1. Zr₂BAs (R-3m): DFT-r2SCAN shear modulus 83 GPa, Young's modulus 209 GPa
2. Sr₃Ag₂AuBi₃ (P6₃/mmc): DFT-r2SCAN ΔH_f -0.76 eV per atom
3. Cr(SeO₄)F (C2/c): DFT-HSE06 band gap narrowing due to parallel spin alignment (HSE06) 0.53 eV, HSE06 electronic gap with all magnetic moments aligned parallel 3.83 eV
4. Pt4S3Br2 (I-4m2): HSE06+D3 calculated E_gap 1.95 eV
5. BaSr₃CuO₅ (Cmcm): DFT-r2SCAN D_calc 5.32 g/cc, energy relative to the most stable decomposition products 48 meV/atom, cohesive energy of the solid 5.05 eV per atom
6. ZrBeB (P-6m2): DFT-r2SCAN ΔH_f -0.63 eV per atom
7. FrLaS2 (P63/mmc): r²SCAN+rVV10 volume 33.2 Å³/atom
8. KAgPtO2 (Cmcm): DFT-HSE06 ΔH_f -0.73 eV per atom
9. Nb₅Si₃ (I4/mcm), temperature: 1600: PET-MAD, by classical dynamics at 300 K α_L(300 K) from MD with a universal MLIP 8.5 ppm/K
10. Tl₂ReO₂F₄ (C2/m): r²SCAN+rVV10 highest magnetic moment on any atom 0.43 μB, spontaneous magnetization 0.00 T, min(E_non-FM) − E_FM -1 meV per magnetic atom
11. K₂CrSe₂ (Immm): DFT-HSE06 calculated smallest valence-to-conduction band separation at the same k-point 2.61 eV
12. KCo2TcS4 (Cm): r²SCAN+rVV10 calculated E_gap 0.00 eV
13. LuOBr (Pnma): r²SCAN+rVV10 volume 18.8 Å³/atom; vs lab value: LuOBr (P4/nmm): volume = 19.73 Å³/atom (293 K, diffraction)
14. Sc₂Pt₂Ga (Immm): DFT-r2SCAN D_calc 10.06 g/cc, cohesive energy of the solid 5.60 eV per atom, total density of states (TDOS) at E_F 0.511 per eV per atom
15. CsMgPO₄ (Pnma): DFT-r2SCAN D_calc 3.49 g/cc, energy relative to the most stable decomposition products -50 meV/atom, cohesive energy of the solid 5.18 eV per atom
16. V₃HO₃ (Pm-3m): DFT-PBE D_calc 5.48 g/cc, energy relative to the most stable decomposition products -48 meV/atom, cohesive energy of the solid 5.73 eV per atom, total density of states (TDOS) at E_F 0.53 per eV per atom
17. Li₂GeO₃ (Aem2): DFT-r2SCAN net magnetization 0.00 μB/atom
18. CaZnSn (P-6m2): DFT-r2SCAN D_calc 4.89 g/cc, cohesive energy of the solid 2.82 eV per atom, total density of states (TDOS) at E_F 0.252 per eV per atom
19. Sr₂ZrGeO₆ (P6₃/mmc): DFT-r2SCAN net magnetization 0.00 μB/atom
20. Cs₂AgInBr₆ (I-42m): HSEsol calculated smallest valence-to-conduction band separation at the same k-point 3.76 eV, D_calc 3.77 g/cc, energy relative to the most stable decomposition products 76 meV/atom; vs lab value: Cs2AgInBr6 (Fm-3m): optical gap = 2.36 eV (powder, diffuse reflectance)
21. Li₄Cr₂TcO₇ (P-1): r²SCAN+rVV10 D_calc 4.71 g/cc, energy relative to the most stable decomposition products 33 meV/atom, cohesive energy of the solid 5.15 eV per atom
22. SrGdCrO₄ (C2/m): TASK calculated TASK lowest direct band gap minus fundamental band gap 0.10 eV
23. Li₂Mn₂O₃ (I-4m2): DFT-r2SCAN volume 10.7 Å³/atom
24. NaMnVO₄ (Cmcm): DFT-r2SCAN minimum of the donor d character at the valence band edge and the acceptor d character at the conduction band edge 60 %
25. BF₃ (Cmcm): DFT-HSE06 calculated smallest valence-to-conduction band separation at the same k-point 10.86 eV
26. CaBeF₄ (P6₂22): DFT-PBE net magnetization 0.00 μB/atom
27. TaRe₂P₂ (Pmm2): DFT-PBE net magnetization 0.00 μB/atom
28. BPO4 (Pc): DFT-PBE volume 10.9 Å³/atom; vs lab value: BPO4 (P3121): volume = 9.48 Å³/atom (diffraction)
29. Cs₂MnO₃ (Imma): r²SCAN+U net magnetization 0.00 μB/atom
30. GdCo₃B₂ (P6/mmm): DFT-r2SCAN shear modulus 137 GPa, Young's modulus 337 GPa
31. Li₂CrO₄ (R3): DFT-PBE net magnetization 0.00 μB/atom
32. AgAl₃As₂Te₂ (P-4m2): DFT-r2SCAN ΔH_f -0.50 eV per atom